First-principles data

Compound, Symmetry, System, experimental value, Method, Remark, Result
wurtzite MgO, P63mc, "(11-20) surface, 6.6 Å film", "bulk MgO (magnesia, Fm-3m): band gap = 7.8 eV", HSE06@PBE, -, calculated smallest direct gap 4.669 eV
beta-MoGe2, I4/mmm, "(101) surface, 12.4 Å film", "bulk MoGe2 (phase not stated): band gap = 0 eV (metallic, no gap)", DFT (r2SCAN), -, calculated band gap 0.00 eV
TiO2, C2, -, -, DFT-PBE, -, a 8.719 angstrom; cell parameter along the b axis 13.70 angstrom; c lattice constant 5.584 angstrom; lattice parameter β (conventional cell) 113.9 deg
CoRh, "P-6m2, No. 187", "neutral Rh_{Co} defect, 36-atom host supercell", -, DFT-PBE, -, electronic density of states near the Fermi level (within about 0.4 eV) 1.233 states/eV per atom; spin polarization ratio near the Fermi energy -13.47 %; total spin magnetic moment of the cell 42.41 μB; max. atomic spin moment ms 2.004 μB
(11-20) ordered Cd0.4Zn0.6S0.8Se0.2 surface, "R3m, No. 160", 5.9 Å thin film, -, DFT (r2SCAN), -, electron affinity χ 3.68 eV
(100) Lu4OS5 surface, "C2, No. 5", 4.9 Å thin film, -, DFT (r2SCAN), -, average nearest-neighbor distance 2.453 angstrom; slab thickness d between the centres of the outermost atoms 3.210 angstrom; minimum distance between any two atoms 2.216 angstrom
ordered InP0.8As0.2, "Imm2, No. 44", -, -, DFT-PBE, -, volume per atom 27.0 Å³/atom
YSc4N5, C2/m, "(100) surface, 18.8 Å film", -, PET-OMAD-S (machine-learned potential), -, surface formation energy 2.99 J/m^2
CuIn2LiTe4, "I-4, No. 82", "neutral In_{Li} defect, in-plane strain: +2% biaxial, plane: (001), cell size: 32 atoms, μi = μi(pure element)", -, PBE+D4, doubtful: it includes the strain energy of another functional's geometry, energy of formation 2.52 eV
rock-salt HfN, Fm-3m, -, "a = 4.525 Å, density = 13.8 g/cm³", DFT-PBE, -, a 4.548 angstrom; density ρ 13.59 g/cm³; average nearest-neighbor distance 2.274 angstrom; mean bond length at the N site for 6-fold coordination 2.274 angstrom
ordered Hf0.5Ti0.5NBr0.25Cl0.75, "Pm, No. 6", -, -, PBE+D3(BJ), doubtful, orientationally averaged effective hole mass (harmonic average) 0.448 mₑ
germanium monosulfide (GeS), "R3m, No. 160", "(11-20) face, 11.3 Å thin film", "GeS (orthorhombic (GeS-type, Pnma)): ionisation energy = 5.7 eV (photoemission)", DFT-PBEsol, -, ionization potential (IP) 4.84 eV
rhombohedral graphite (carbon), -, -, "a = 2.461, c = 10.072 Å (rhombohedral graphite); C (phase not stated): density = 2.25 g/cm³", rev-vdW-DF2, "doubtful: the pseudopotential, basis or grid may have caused an error", c lattice constant 9.921 angstrom; density ρ 2.292 g/cm³; mean interlayer d-spacing 3.307 angstrom
tetragonal SrTiO3, I4/mcm, "(100) surface, 8.3 Å film", -, DFT-PBE, -, surface formation energy 0.93 J/m^2
ordered Ta0.75Nb0.25Se2, "P-6m2, No. 187", "neutral Nb_{Ta} defect (site 1 of 2), 36-atom host supercell", -, DFT (LDA), -, electronic density of states near the Fermi level (within about 0.4 eV) 0.558 states/eV per atom
GaAlS3, Cm, -, -, DFT-PBE, doubtful: it includes the strain energy of another functional's geometry, E_form -0.78 eV/atom
(001) ordered In0.5Ga0.5Bi surface, "P42/nmc, No. 137", 14.8 Å thin film, -, DFT-PBE, -, average nearest-neighbor distance 3.035 angstrom; slab thickness d between the centres of the outermost atoms 13.46 angstrom; minimum distance between any two atoms 2.995 angstrom
Ta3NbO10, Amm2, "neutral O vacancy (site 4 of 6), 28-atom cell, from the pure elements", -, PW91, doubtful: it includes the strain energy of another functional's geometry, energy of formation 5.09 eV
ordered Sc0.5Al0.5N, -, "(11-20)-oriented film, ≈9-Å-thick layer, film plane {110} in the underlying cubic frame", -, WC, -, calculated smallest direct gap 1.395 eV
Pb6S5Se, "P-3m1, No. 164", "neutral V_{S} defect (site 3 of 3), 36-atom cell, chemical potentials of the pure elements", -, DFT-PBEsol, -, energy of formation 2.04 eV
(110) B2 RuTi surface, "Pm-3m, No. 221", 13.1 Å thin film, -, DFT (r2SCAN), -, work function Φ 4.53 eV
Ga2AlAs3, I-4m2, "neutral Cu interstitial, under +1% of biaxial strain in the (001) plane, 30-atom cell", -, DFT-PBE, -, largest displacement of a host atom 0.099 angstrom
(11-20) AsGa2N surface, "R3m, No. 160", 3.6 Å thin film, -, DFT (r2SCAN), -, electron affinity χ 3.30 eV
gallium antimonide (GaSb), -, "(110)-oriented film, approximately 9 Å thick", -, DFT-PBE, -, electron affinity χ 3.92 eV
SnSi4C5, I-4m2, "neutral Sn interstitial, 50-atom cell, from the pure elements", -, DFT-PBE, doubtful: it includes the strain energy of another functional's geometry, energy of formation 11.76 eV
N2TaZr, "P-6m2, No. 187", "neutral Ta_{Zr} defect, 36-atom host supercell", -, revPBE, -, electronic density of states near the Fermi level (within about 0.4 eV) 0.341 states/eV per atom
(11-20) C2Si surface, "P3m1, No. 156", 4.4 Å thin film, -, DFT-PBE, -, average nearest-neighbor distance 1.646 angstrom; slab thickness d between the centres of the outermost atoms 3.264 angstrom; minimum distance between any two atoms 1.410 angstrom
GaAl3As4, P1, "Mg substituting for Ga, 1 in 4", -, MACE-MPA-0 (machine-learned potential), -, substitution energy E_sub 0.15 eV
Al6InO12Y, "P1, No. 1", -, -, rVV10, -, calculated band gap 3.34 eV
La2AgCuSe4, Pma2, -, -, SevenNet-0 (machine-learned potential), -, volume per atom 25.1 Å³/atom
ordered In0.6Ga0.4As, "Cm, No. 8", -, -, DFT-PBE, -, a 14.07 angstrom; cell parameter along the b axis 4.249 angstrom; c lattice constant 10.42 angstrom
Li2NO2P, "Cmc21, No. 36", "neutral N_{i} defect, 48-atom host supercell", -, DFT (r2SCAN), -, total spin magnetic moment of the cell 1 μB; max. atomic spin moment ms 0.210 μB